DFT results

DFT-PBE run on InGaNAs (P3m1, no. 156) (remark: without LO-TO splitting) finished: highest-frequency Γ mode without LO–TO splitting = 468 1/cm
DFT-PBEsol run on Al3PAs2 (P3m1), -2.4% biaxial strain in the (0001) plane (remark: without LO-TO splitting) finished: highest-frequency Γ mode without LO–TO splitting = 437 1/cm
PET-OMAD-S (machine-learned potential) run on In4AlPAs4 (Cm, no. 8) (remark: without LO-TO splitting) finished: highest-frequency Γ mode without LO–TO splitting = 367 1/cm
MACE-MPA-0 (machine-learned potential) run on ZrNb2H4 (I41/a) (remark: without LO-TO splitting) finished: highest-frequency Γ mode without LO–TO splitting = 1253 1/cm
PET-OMAD-S (machine-learned potential) run on Sn2SSe (R-3m, no. 166), -2% equibiaxial strain in (10-10) (remark: without LO-TO splitting) finished: highest-frequency Γ mode without LO–TO splitting = 177 1/cm
MACE-MPA-0 (machine-learned potential) run on W3Ti2Al4 intermetallic (C222, no. 21) (remark: without LO-TO splitting) finished: highest-frequency Γ mode without LO–TO splitting = 317 1/cm
DFT-PBEsol run on potassium copper hydride KCuH3 (Pm-3m, no. 221) (remark: without LO-TO splitting) finished: highest-frequency Γ mode without LO–TO splitting = 1006 1/cm
DFT-PBE run on SiGe (R-3m, no. 166), uniaxial strain ε = +2% along [11-20] (remark: without LO-TO splitting) finished: highest-frequency Γ mode without LO–TO splitting = 457 1/cm [experiment: Si0.5Ge0.5 (diamond-type random alloy, Fd-3m): highest zone-centre phonon = 490 cm⁻¹ (film, 300 K, Raman scattering)]
PET-OMat-S (machine-learned potential) run on titanium niobium carbide TiNbC2 (P-6m2, no. 187) (remark: without LO-TO splitting) finished: highest-frequency Γ mode without LO–TO splitting = 654 1/cm
r²SCAN+D4 run on α′-Ag3In (remark: without LO-TO splitting) finished: highest-frequency Γ mode without LO–TO splitting = 153 1/cm
PET-OMAD-S (machine-learned potential) run on Cu2GaBTe4 (I-4, no. 82) (remark: without LO-TO splitting) finished: highest-frequency Γ mode without LO–TO splitting = 496 1/cm
DFT-PBEsol run on KLiH2Se2 (P-4m2) (remark: without LO-TO splitting) finished: highest-frequency Γ mode without LO–TO splitting = 2226 1/cm
SevenNet-l3i5 (machine-learned potential) run on AuNi2Sn intermetallic (Ama2, no. 40) (remark: without LO-TO splitting) finished: highest-frequency Γ mode without LO–TO splitting = 194 1/cm
DFT-PBE run on Al2Ru intermetallic (Fm-3m, no. 225) (remark: without LO-TO splitting) finished: highest-frequency Γ mode without LO–TO splitting = 314 1/cm
SevenNet-0 (machine-learned potential) run on LaLuCO (R3m), +1.5% uniaxial strain along [0001] (remark: without LO-TO splitting) finished: highest-frequency Γ mode without LO–TO splitting = 495 1/cm
LAK run on hafnium platinum silicide HfPtSi (F-43m, no. 216) (remark: without LO-TO splitting) finished: highest-frequency Γ mode without LO–TO splitting = 256 1/cm
DFT-PBEsol run on Bi3Sb (R3m) (remark: without LO-TO splitting) finished: highest-frequency Γ mode without LO–TO splitting = 129 1/cm
PBE+D3(BJ) run on lead tin chloride PbSnCl6 (R3, no. 146) (remark: without LO-TO splitting) finished: highest-frequency Γ mode without LO–TO splitting = 286 1/cm
PET-MAD-S 1.6 (machine-learned potential) run on Ge9Sn (R3m, no. 160) (remark: without LO-TO splitting) finished: highest-frequency Γ mode without LO–TO splitting = 281 1/cm
MACE-MPA-0 (machine-learned potential) run on zirconium molybdenum carbide ZrMoC2 (P4/mmm, no. 123) (remark: without LO-TO splitting) finished: highest-frequency Γ mode without LO–TO splitting = 570 1/cm
DFT-PBE run on rock-salt SrTe (Fm-3m) (remark: without LO-TO splitting) finished: highest-frequency Γ mode without LO–TO splitting = 111 1/cm
PET-OMat-S (machine-learned potential) run on Co3PdGeSi3 (Pm) (remark: without LO-TO splitting) finished: highest-frequency Γ mode without LO–TO splitting = 414 1/cm
PET-MAD-S 1.6 (machine-learned potential) run on sodium gold phosphide Na2AuP (Cmcm, no. 63), uniaxial strain ε = +0.5% along [001] (remark: without LO-TO splitting) finished: highest-frequency Γ mode without LO–TO splitting = 344 1/cm
PET-OMAD-S (machine-learned potential) run on PtRh2Al3 intermetallic (Cmmm, no. 65) (remark: without LO-TO splitting) finished: highest-frequency Γ mode without LO–TO splitting = 333 1/cm
DFT (LDA) run on 1T-TiSe2, -3.6% equibiaxial strain in (0001) (remark: without LO-TO splitting) finished: highest-frequency Γ mode without LO–TO splitting = 333 1/cm
Tersoff (force field) run on hexagonal-diamond Ge (P63/mmc), +1.5% biaxial strain in the (0001) plane (remark: without LO-TO splitting) finished: highest-frequency Γ mode without LO–TO splitting = 325 1/cm [experiment: unstrained Ge (4-layer polytype, P63/mmc): highest zone-centre phonon = 299 cm⁻¹ (powder, Raman)]
MACE-MPA-0 (machine-learned potential) run on RuCoNi intermetallic (I4mm, no. 107) (remark: without LO-TO splitting) finished: highest-frequency Γ mode without LO–TO splitting = 217 1/cm
PET-MAD-S 1.6 (machine-learned potential) run on ReO3-type MoO3 (Pm-3m, no. 221) (remark: without LO-TO splitting) finished: highest-frequency Γ mode without LO–TO splitting = 526 1/cm [experiment: MoO3 (Pnma): highest zone-centre phonon = 1004 cm⁻¹ (298 K, b_u Mo-O1 stretch, infrared spectroscopy)]
AM05 run on SrAg2ZrSn2 intermetallic (R3m, no. 160) (remark: without LO-TO splitting) finished: highest-frequency Γ mode without LO–TO splitting = 189 1/cm
DFT-PBEsol run on zinc-blende GaN (F-43m) (remark: without LO-TO splitting) finished: highest-frequency Γ mode without LO–TO splitting = 534 1/cm [experiment: highest zone-centre phonon = 552 cm⁻¹]
DFT-PBE run on PbTiSb2 (R3m) (remark: without LO-TO splitting) finished: highest-frequency Γ mode without LO–TO splitting = 254 1/cm
PET-OMat-S (machine-learned potential) run on CoAgCu2 intermetallic (R-3m, no. 166) (remark: without LO-TO splitting) finished: highest-frequency Γ mode without LO–TO splitting = 252 1/cm